formula & space group & system & functional & remark & result & lab value \\
\hline
TiTaC2 & R3m & +2% biaxial strain in the (0001) plane & TPSS & - & DOS near E$_F$ (about ±0.2 eV) 0.347 states/eV per atom; mean Fermi speed 4.887 10⁵ m/s & - \\
CrZn3Tl2Se4 & P-4m2 & - & DFT (LDA) & - & DOS near E$_F$ (about ±0.2 eV) 0.439 states/eV per atom; spin polarization around the Fermi energy -6.50 %; max. atomic spin moment m$_s$ 3.296 Bohr magnetons & - \\
tantalum niobium carbide TaNb$_2$C$_3$ & #71 & at the lattice parameters of TaNb$_2$N$_3$ & SCAN & - & DOS near E$_F$ (about ±0.2 eV) 0.296 states/eV per atom & - \\
ordered Sn$_{0.5}$Ge$_{0.5}$Te & #31 & ε$_{biax}$ = -2.25% in the (010) plane & DFT-r2SCAN & doubtful & DOS near E$_F$ (about ±0.2 eV) 0.043 states/eV per atom & - \\
C$_2$GeMn$_6$Zn & #123 & sheared by +6.75% between the [100] and [001] axes & DFT-PBEsol & - & DOS near E$_F$ (about ±0.2 eV) 0.754 states/eV per atom; spin polarization around the Fermi energy -40.24 %; max. atomic spin moment m$_s$ 2.206 Bohr magnetons; energy relative to the unstrained structure 10.24 meV atom⁻¹; shear component of the stress tensor 4.805 GPa & - \\
LaFe$_2$ intermetallic & #227 & spin-paired calculation & DFT-PBEsol & - & DOS near E$_F$ (about ±0.2 eV) 2.542 states/eV per atom & - \\
Ru$_2$Rh intermetallic & #15 & - & DFT-r2SCAN & - & DOS near E$_F$ (about ±0.2 eV) 0.893 states/eV per atom & - \\
Ba3Al3SiGe2 & R32 & +4.5% biaxial strain in the (0001) plane & DFT-PBE & - & DOS near E$_F$ (about ±0.2 eV) 0.601 states/eV per atom; mean in-plane stress σ$_∥$ (positive = tensile) 4.101 GPa & - \\
manganese cobalt aluminum silicide MnCoAlSi & #216 & uniaxial strain ε = +1.5% along [111] & optB88-vdW & doubtful & DOS near E$_F$ (about ±0.2 eV) 0.686 states/eV per atom & - \\
sodium nickel selenide NaNiSe$_2$ & #15 & - & DFT-r2SCAN & - & DOS near E$_F$ (about ±0.2 eV) 0.619 states/eV per atom & - \\
palladium platinum germanide PdPt$_5$Ge$_3$ & #38 & sheared by +5.4% between the [100] and [001] axes & DFT-PBEsol & - & DOS near E$_F$ (about ±0.2 eV) 0.214 states/eV per atom; energy relative to the unstrained structure 10.54 meV atom⁻¹; shear component of the stress tensor 4.073 GPa & - \\
tungsten diarsenide (WAs$_2$) & #139 & - & DFT-r2SCAN & - & DOS near E$_F$ (about ±0.2 eV) 0.607 states/eV per atom; mean Fermi speed 6.004 10⁵ m/s & - \\
FeNi intermetallic & #221 & - & SCAN & - & DOS near E$_F$ (about ±0.2 eV) 1.183 states/eV per atom; mean Fermi speed 3.390 10⁵ m/s; spin polarization around the Fermi energy -76.38 %; max. atomic spin moment m$_s$ 3.030 Bohr magnetons & FeNi (alloy, Fm-3m): ordered moment 2.6 μB (for Fe, neutron diffuse scattering) \\
IrNiGeSi & Pmc21 & +2.4% uniaxial strain along [001] & DFT-PBEsol & - & DOS near E$_F$ (about ±0.2 eV) 0.362 states/eV per atom; uniaxial stress (tension positive) 3.973 GPa & - \\
As$_2$N$_2$Nb$_3$Ta & #8 & - & DFT-PBEsol & - & DOS near E$_F$ (about ±0.2 eV) 0.201 states/eV per atom & - \\
CoNiSi2 & Pmc21 & +1.5% biaxial strain in the (010) plane & DFT-PBEsol & - & DOS near E$_F$ (about ±0.2 eV) 0.363 states/eV per atom & - \\
strontium calcium molybdenum oxide SrCaMoO$_4$ & #107 & - & DFT-PBE & - & DOS near E$_F$ (about ±0.2 eV) 0.358 states/eV per atom & - \\
TiWGa$_6$ intermetallic & #12 & - & DFT-r2SCAN & - & DOS near E$_F$ (about ±0.2 eV) 0.223 states/eV per atom & - \\
ordered Zr$_{0.5}$Ti$_{0.5}$Si & #31 & -3% [001] uniaxial strain, lateral dimensions fixed & DFT-PBEsol & - & DOS near E$_F$ (about ±0.2 eV) 0.271 states/eV per atom; energy relative to the unstrained structure 15.91 meV atom⁻¹; uniaxial stress (tension positive) -10.37 GPa & - \\
AlB2-type TiB2 & P6/mmm & +1.12% shear strain between [0001] and [1-100] & AM05 & - & DOS near E$_F$ (about ±0.2 eV) 0.129 states/eV per atom & - \\
Au$_3$AgCuIn intermetallic & #187 & under 2.5 GPa & vdW-DF & - & DOS near E$_F$ (about ±0.2 eV) 0.304 states/eV per atom & - \\
CdAl4 & R-3m & -1% uniaxial strain along [11-20] & DFT-PBEsol & - & DOS near E$_F$ (about ±0.2 eV) 0.425 states/eV per atom; energy relative to the unstrained structure 0.210 meV atom⁻¹; uniaxial stress (tension positive) -0.415 GPa & - \\
alpha-tungsten carbide & - & - & RPBE & - & DOS near E$_F$ (about ±0.2 eV) 0.142 states/eV per atom & - \\
ordered Hf$_{0.25}$Zr$_{0.75}$Si & #6 & sheared by +2.4% between the [100] and [010] axes & MS2 & - & DOS near E$_F$ (about ±0.2 eV) 0.239 states/eV per atom & - \\
RuW7 & Im-3m & +1.6% uniaxial strain along [111] & DFT-PBE & - & DOS near E$_F$ (about ±0.2 eV) 0.722 states/eV per atom; energy relative to the unstrained structure 4.450 meV atom⁻¹; uniaxial stress (tension positive) 5.484 GPa & - \\
indium suboxide (In$_2$O) & #224 & - & DFT-PBEsol & - & DOS near E$_F$ (about ±0.2 eV) 0.526 states/eV per atom; elastic stiffness constant C$_{11}$ 74.04 GPa; elastic stiffness constant C$_{12}$ 48.48 GPa; elastic stiffness constant C$_{44}$ -11.79 GPa & - \\
Co2B & I4/mcm & +3% biaxial strain in the (001) plane & DFT (LDA) & - & DOS near E$_F$ (about ±0.2 eV) 1.340 states/eV per atom; spin polarization around the Fermi energy -51.99 %; max. atomic spin moment m$_s$ 0.910 Bohr magnetons & unstrained Co2B (tetragonal CuAl2-type, I4/mcm): ordered moment 0.8 μB (for Co) \\
Nb$_3$Mo$_3$CoAg intermetallic & #146 & ε$_{biax}$ = +1.5% in the (0001) plane & WC & - & DOS near E$_F$ (about ±0.2 eV) 1.173 states/eV per atom; spin polarization around the Fermi energy 9.68 %; max. atomic spin moment m$_s$ 0.940 Bohr magnetons & - \\
CdSnP2 & P3m1 & - & DFT-PBE & - & DOS near E$_F$ (about ±0.2 eV) 0.132 states/eV per atom & - \\
gallium-I & - & - & DFT-PBEsol & - & DOS near E$_F$ (about ±0.2 eV) 0.228 states/eV per atom & - \\
CoNiAl$_2$ intermetallic & #26 & - & DFT-r2SCAN & - & DOS near E$_F$ (about ±0.2 eV) 0.622 states/eV per atom & - \\
molybdenum tungsten oxide MoWO$_5$ & #107 & - & vdW-DF-cx & - & DOS near E$_F$ (about ±0.2 eV) 0.400 states/eV per atom & - \\